Formula, Symmetry, System, Functional, Result, lab value
ZrTiPd₂Sn₂, "P-4m2, tetragonal", -, r²SCAN, "E_mix (ref. TiPdSn and ZrPdSn, both F-43m) 13.23 meV per atom", -
vacancy-ordered double perovskite Cs₂SnCl₆, "Fm-3m, cubic", "(111) face, 6.2 Å thin film", GGA-PBE, electron affinity χ 3.95 eV, -
ZrSnS₄, "P2/m, monoclinic", "2D form, 2-layer-thick film", LDA, E_vac − E_VBM 6.70 eV, -
Rb3Ag2AuC6N6, P-1, -, GGA-PBE, electron effective mass 0.87 mₑ, -
Nb6CdIn, Pm-3, -, TPSS, formation energy per atom 0.09 eV atom⁻¹, -
Z-phase NbCrN, -, -, GGA-PBE, DOS within ~0.2 eV of E_F 0.395 states/eV per atom, -
TaW₂, "Fmmm, orthorhombic", "(001) face, 13.5 Å thin film", GGA-PBEsol, E_surf 3.50 J/m2, -
Ga₂AlN₃, "Cm, monoclinic", "neutral Al-on-Ga antisite defect (Al_{Ga}) (site 3 of 4), 24-atom supercell", GGA-PBEsol, calculated max. energy gap near E_F 2.713 eV; calculated occupied-unoccupied gap 2.713 eV, "Ga2AlN3 (alloy, P63mc): band gap = 4.09 eV (film, photoluminescence peak)"
Al₃P₂As, "P3m1, trigonal", "(11-20) face, 7.8 Å thin film", GGA-PBEsol, E_surf 0.90 J/m2, -
HfSSe, "C2/m, monoclinic", "2D form, 3-layer-thick film", HSE06@PBE, calculated direct band gap 1.500 eV, -
HfNI, "R-3m, rhombohedral", "2D form, 3-layer-thick film", PBE+D3(BJ), average nearest-neighbour interatomic distance 2.442 angstrom; vertical height h between the lowest and highest atoms 27.72 angstrom; average layer-to-layer distance 10.39 angstrom, -
cubic BP, -, -, GGA-PBE, maximum zone-centre vibrational frequency of the computational cell 799.3 cm⁻¹, -
Sn2GeSi7C2, Cm, -, GGA-PBEsol, volume 18.2 Å³/atom, -
W₃MoS₄Te₄, "P3m1, trigonal", "neutral Mo self-interstitial (Moᵢ), 36-atom supercell", GGA-PBE, total spin moment m_s of the cell 0.000 μB; largest on-site spin moment 0.000 μB, -
GaN, -, -, GLLB-SC, calculated E_gap 2.91 eV, band gap = 3.39 eV (300 K)
NbRu₂Al, "P4/mmm, tetragonal", -, GGA-PBE, unit-cell parameter a 3.112 angstrom; cell length c 6.105 angstrom; density ρ 9.043 g/cm3; average nearest-neighbour interatomic distance 2.668 angstrom; minimum nearest-neighbour distance 2.658 angstrom, -
InAl₅N₆, "P3m1, trigonal", "Ge at the Al position (Ge_{Al}) (site 1 of 5), with 20% germanium", GGA-PBEsol, unit-cell parameter a 3.192 angstrom; cell length c 15.90 angstrom; avg. dopant–NN distance (4 neighbors) 1.936 angstrom; per-atom volume change ΔV/V_0 3.977 %, -
cubic SiP₂, -, "(001) face, 11.4 Å thin film", GGA-PBEsol, E_surf 0.73 J/m2, -
HfVN2, P-6m2, "(11-20) surface, 8.9 Å film", GGA-PBEsol, average nearest-neighbour interatomic distance 2.002 angstrom; extent of the slab's atomic coordinates along the surface normal 7.321 angstrom; minimum nearest-neighbour distance 1.962 angstrom, -
ScS, "Immm, orthorhombic", -, GGA-PBEsol, unit-cell parameter a 3.642 angstrom; lattice constant b 3.647 angstrom; cell length c 5.149 angstrom; density ρ 3.740 g/cm3; average nearest-neighbour interatomic distance 2.575 angstrom; average distance from Sc to its 6 nearest neighbors 2.576 angstrom, ScS (Fm-3m): density = 3.66 g/cm³ (x-ray)
HfZrSe2Te2, P3m1, "Ta substituting for Hf, 1 in 4", TPSS, DOS within ~0.4 eV of E_F 0.305 states/eV per atom, -
SnBiSbTe4, R3m, -, rev-vdW-DF2, unit-cell parameter a 4.407 angstrom; cell length c 41.67 angstrom; density ρ 6.824 g/cm3; average nearest-neighbour interatomic distance 3.102 angstrom; average layer-to-layer distance 13.89 angstrom, -
RhTaO₄, "I4₁md, tetragonal", "(110) face, 7.1 Å thin film", SevenNet-l3i5+D3(BJ) (machine-learned potential), E_surf 1.45 J/m2, -
CdTiBr₅Cl, -, 2D form, HSE03, E_vac − E_VBM 7.68 eV, -